InAlSn2O6 [R3, No. 146], (0001) plane strained biaxially by +1%, remaining dimensions unchanged | LDA | mean electron mass 1.46 electron masses
LiFe2ZnAs2 [P4mm, No. 99], uniaxially strained by +2% along [001] | PBE | lattice constant a 3.862 Å | lattice constant c 5.833 Å | density 6.372 g/cm³ | mean distance to the nearest neighbour 2.437 Å | shortest distance from Fe to its first shell of neighbours 2.349 Å | longest distance from Fe to its first shell of neighbours 2.731 Å
YPtCu4 [F-43m, No. 216] | PET-OMat-S (machine-learned potential) | energy of formation -0.39 eV per atom
InFeO3 [R32] | SevenNet-0 (machine-learned potential) | bulk modulus 165 GPa
tetradymite-type Sb2SeTe2 [R-3m], -1.5% uniaxial strain along [11-20] | LDA | computed band gap 0.00 eV [observed: unstrained Sb2SeTe2 (R-3m): band gap = 0.34 eV (296 K, optical transmission)]
CSiO4 [P-6m2, No. 187] | LDA (remark: without LO-TO splitting) | top optical phonon 1363 cm⁻¹
ZB GaAs, uniaxial ε_[110] = +3%, ε⊥ = 0 | PBE | energy relative to the unstrained cell 7.467 meV/atom | uniaxial stress, positive in tension 3.269 GPa
21R-SiC [R3m], +4.5% uniaxial strain along [0001], other dimensions held | Tersoff (force field) | energy relative to the unstrained cell 33.55 meV/atom | uniaxial stress, positive in tension 22.80 GPa